Computed values

| crystal | space group | case | functional | remark | result | lab value |
|---|---|---|---|---|---|---|
| γ-AlTi | - | Sb_Ti defect, 1 in every 16 substituted | PBEsol | - | density of states N(E) averaged over approximately E_F ± 0.4 eV 0.813 states/eV per atom | - |
| cobalt nitride Co₈N | Fm-3m | (111) facet, d_slab = 8.2 Å | HISS | - | calculated VBM–CBM gap 0.0 eV | - |
| Sc-Zr-Zn compound ScZrZn₂ | P4/mmm | - | PET-OMAD-S (machine-learned potential) | - | volume per atom 18 A^3/atom | - |
| Bi₄Sb₂Se₉ | C2/m | - | r²SCAN+D3(BJ) | - | formation enthalpy -0.4 eV atom⁻¹ | - |
| ordered Ba₂.₅Sr₂.₅Mg | C2/m | Na_Sr defect (13-fold site), 1 in every 15 substituted | vdW-DF3-opt1 | - | density of states N(E) averaged over approximately E_F ± 0.4 eV 1.437 states/eV per atom | - |
| PdAu5In2 | Pbam | neutral Au vacancy (site 3 of 3), 32-atom cell | r²SCAN | - | mean outward relaxation of the nearest neighbours around the defect -0.065 Å; maximum host-atom displacement 0.325 Å | - |
| Ir | P6₃/mmc | (0001) facet, d_slab = 15.5 Å | WC | - | electron work function 5.7 eV | Ir (Fm-3m): work function = 5.35 eV |
| Lu-Ir compound Lu₅Ir₂ | C2/c | (001) facet, d_slab = 7.0 Å | PBEsol | - | density of states N(E) averaged over approximately E_F ± 0.2 eV 0.854 states/eV per atom | - |
| indium gallium aluminum phosphide In₆GaAlP₈ | R3m | neutral Liᵢ defect, supercell of 48 atoms | HSE06 | doubtful | calculated width of the largest electronic gap close to E_F 1.032 eV | - |
| In-Bi compound InBi | P4/nmm | (101) facet, d_slab = 13.8 Å | PBEsol | - | electron work function 4.0 eV | - |
| lead selenide PbSe | P6₃/mmc | - | HSE06 | - | volume per atom 30 A^3/atom | PbSe (Fm-3m): volume = 28.67 Å³/atom (298 K, diffraction) |
| CaPdGe2 | Cmcm | - | r²SCAN | - | formation enthalpy -0.6 eV atom⁻¹ | - |
| Ga | Cmcm | (010) surface, 12.0 Å film | r²SCAN+D3(BJ) | - | density of states N(E) averaged over approximately E_F ± 0.2 eV 0.390 states/eV per atom | - |
| Ga2Al2Te5Se | P1 | - | PET-OMat-S (machine-learned potential) | - | formation enthalpy -0.4 eV atom⁻¹ | - |
| potassium sodium palladium sulfide KNaPdS₂ | Cmc2₁ | (010) facet, d_slab = 22.0 Å | r²SCAN+D3(BJ)+SOC | doubtful: it includes the strain energy of another functional's geometry | surface energy σ 0.7 J m⁻² | - |
| antiferrodistortive TiSrO₃ | - | Ru_Ti defect, 1 in every 8 substituted | r²SCAN | - | a-axis lattice constant 5.517 Å; cell length c 7.842 Å; average bond length at the dopant site (6 nearest neighbors) 1.970 Å; per-atom volume change ΔV/V_0 0.157 % | - |
| Al₂InAs₂Sb | I-4m2 | (100) facet, d_slab = 8.5 Å | r²SCAN | - | surface energy σ 0.7 J m⁻² | - |
| magnesium gallium mercury telluride Mg₂GaHg₅Te₈ | I-42m | long dopant–dopant distance | AM05 | doubtful | net spin magnetic moment per cell 0.494 Bohr magnetons; maximum local spin moment 0.097 Bohr magnetons | - |
| Pb4AsI5 | P-1 | neutral Pb-on-I antisite (site 1 of 3), 30-atom cell, from the pure elements | LDA | doubtful: it includes the strain energy of another functional's geometry | E_f 3.2 eV | - |
| Ba-Sr-Ca compound Ba₃SrCa₂ | P4/mmm | - | PBEsol | - | B_0 12 GPa | - |
| Al₂CS | I-42d | (110) facet, d_slab = 7.1 Å | PET-OMat-S+D3(BJ) (machine-learned potential) | - | surface energy σ 1.8 J m⁻² | - |
| Pt-Ni-Ag-Al compound Pt₂NiAgAl₆ | P3m1 | (11-20) facet, d_slab = 8.4 Å | r²SCAN | - | mean nearest-neighbour distance 2.476 Å; separation of the film's two opposite outermost atomic planes 6.514 Å; minimum distance between any two atoms 2.324 Å | - |
| Ta-Ir-Zn compound TaIrZn₂ | I-4m2 | neutral V_Zn defect (site 2 of 2), 32-site supercell, all Δμ = 0 relative to the elemental phases | r²SCAN | - | E_f 0.5 eV | - |
| HfTeSe₄ | C2/m | - | r²SCAN+D3(BJ) | - | volume per atom 27 A^3/atom | - |
| YTaCo4B4 | P4/mmm | neutral Y-on-Co antisite, 40-atom cell, from the pure elements | PBEsol | - | E_f 5.1 eV | - |
| Ta3Mo4 | R-3m | (0001) surface, 6.5 Å film | HSE06 | - | calculated VBM–CBM gap 0.0 eV | - |
| TiSi2C3 | Imm2 | - | mTASK | - | effective mass of electrons 0.35 m_e | - |
| Ru3CuAl6 | Amm2 | - | HSE06 | - | density of states N(E) averaged over approximately E_F ± 0.2 eV 0.253 states/eV per atom | - |
| Hf₈C₃N₃S₂ | P-3m1 | neutral V_C defect (site 2 of 2), 48-site supercell, all Δμ = 0 relative to the elemental phases | r²SCAN+D3(BJ) | - | E_f 2.5 eV | - |
| ordered PbSe₀.₅Te₀.₅ | C2/m | (010) facet, d_slab = 17.8 Å | r²SCAN+rVV10 | - | E_vac − E_VBM 4.9 eV | - |
| Pt-Al compound Pt₃Al | I4/mcm | W_Pt defect (site 1 of 2), 4.17% W-doped | HISS | doubtful | density of states N(E) averaged over approximately E_F ± 0.4 eV 0.347 states/eV per atom | - |
| ordered Sn₀.₃Ge₀.₁Si₀.₆ | Cm | Bi_Si defect (site 3 of 6), 1 in every 18 substituted | r²SCAN+D3(BJ) | - | ΔE_sub 0.6 eV | - |